DFT results

| crystal | symmetry | method | shear modulus G [GPa] | E [GPa] | transverse contraction ratio | ρ [g cm⁻³] | modulus of hydrostatic compression [GPa] | universal elastic anisotropy (AU) | measured |
|---|---|---|---|---|---|---|---|---|---|
| AlH₄K | Pnma | r²SCAN | 7.6 | 19.0 | 0.25 | 1.28 | 12.6 | 0.91 | density 1.24 g/cm³ |
| C₇H₁₄BiNO₂S₂ | P2₁ | r2SCAN+rVV10 | 6.7 | 17.2 | 0.29 | 2.55 | 13.2 | 0.90 | - |
| Au₂La₃Mg₃Pd | P-62m | r²SCAN | 18.9 | 51.5 | 0.36 | 7.30 | 61.5 | 0.81 | - |
| VNiRh2 | R-3m | r²SCAN | 124 | 316 | 0.28 | 10.3 | 235 | 0.17 | - |
| Ni₃Rh₃V₂ | Pmmm | r²SCAN | 121 | 310 | 0.28 | 9.91 | 235 | 0.49 | - |
| BaHI | P4/nmm | r2SCAN+rVV10 | 17.8 | 44.4 | 0.25 | 5.16 | 28.8 | 0.52 | density 4.8 g/cm³ (PbClF type, 298 K) |
| BiHf₂ | C2/m | r²SCAN | 53.8 | 137 | 0.28 | 13.3 | 102 | 1.0 | - |
| VWMo6 | P4/mmm | r²SCAN | 125 | 325 | 0.30 | 10.9 | 270 | 0.25 | - |
| O₄PdTi | Cmmm | r²SCAN | 85.4 | 229 | 0.34 | 5.74 | 234 | 7.4 | - |
| Y2Cu3Ga5 | P-4m2 | r²SCAN | 44.3 | 115 | 0.30 | 6.91 | 98.0 | 0.15 | - |
| Bi7Sb3 | R3m | r2SCAN+rVV10 | 18.4 | 47.3 | 0.28 | 8.88 | 32.6 | 2.6 | - |
| BiIn₃O₈Sr₂ | R3m | r²SCAN | 28.2 | 77.2 | 0.37 | 6.35 | 97.6 | 0.83 | - |
| Ag₆Ca₅Y | Cmmm | r²SCAN | 18.9 | 49.7 | 0.31 | 5.24 | 44.1 | 0.07 | - |
| Hf2Rh3Sn2 | R3m | r²SCAN | 60.1 | 161 | 0.34 | 11.6 | 170 | 0.40 | - |
| HgGa4As4S | R3m | r²SCAN | 40.2 | 101 | 0.26 | 5.78 | 69.2 | 0.56 | - |
| Ba₃Lu₂O₅Se | P4/mmm | r²SCAN | 36.8 | 95.6 | 0.30 | 7.10 | 73.9 | 0.87 | - |
| CH₄N₆ | P2₁/c | r2SCAN+rVV10 | 8.0 | 21.1 | 0.32 | 1.69 | 17.7 | 17 | - |
| Ba₂CaOSb₂Sr | Immm | r2SCAN+rVV10 | 28.3 | 70.0 | 0.24 | 5.00 | 44.1 | 0.54 | - |
| o-LiMnO₂ | - | r2SCAN+U | 76.1 | 187 | 0.23 | 4.23 | 108 | 0.87 | density 4.2 g/cm³ (orthorhombic) |
| Ag₂Al₇La₂Y | R-3m | r²SCAN | 51.0 | 127 | 0.24 | 5.19 | 81.3 | 0.06 | - |
| YZn₄Zr | Pmmm | r²SCAN | 57.2 | 142 | 0.24 | 6.67 | 90.1 | 0.43 | - |
| C₁₂H₁₀Cl₂N₂S₂ | Cc | r2SCAN+rVV10 | 6.0 | 15.7 | 0.31 | 1.66 | 12.5 | 2.0 | - |
| Ge₂MgO₆V | P2₁/c | r2SCAN+U | 56.4 | 147 | 0.30 | 4.54 | 121 | 0.17 | - |
| Y3Mg3PdCuZn | P-6 | r²SCAN | 25.7 | 68.0 | 0.32 | 4.85 | 64.4 | 1.0 | - |
| Ir₃La₆O | Cmc2₁ | r²SCAN | 13.5 | 37.9 | 0.40 | 8.37 | 63.6 | 5.0 | - |
| AlNi₆Sn | P4/mmm | r²SCAN | 91.9 | 238 | 0.29 | 8.78 | 192 | 0.80 | - |
| La3B2N5 | P21/c | r²SCAN | 71.0 | 180 | 0.27 | 6.16 | 130 | 0.05 | La3B2N5 (monoclinic): density 6.162 g/cm³ (X-ray density) |
| SrPdPtGe2 | P4/nmm | r²SCAN | 35.6 | 96.0 | 0.35 | 9.01 | 105 | 0.67 | - |
| EuNi₂P₂ | I4/mmm | r²SCAN | 78.6 | 192 | 0.22 | 7.52 | 114 | 0.43 | density 7.49 g/cm³ (ThCr2Si2 type, X-ray density, X-ray diffraction), bulk modulus 147.9 GPa (high-pressure powder XRD) |
| CaCu₃O₁₂Sn₄ | Im-3 | r²SCAN | 95.6 | 248 | 0.29 | 6.62 | 201 | 0.10 | - |
| Ag₄Zn | Immm | r²SCAN | 25.1 | 69.8 | 0.39 | 9.91 | 105 | 2.6 | - |
| Ga₂PtRhSr | I-4m2 | r²SCAN | 47.6 | 121 | 0.27 | 9.00 | 86.4 | 0.28 | - |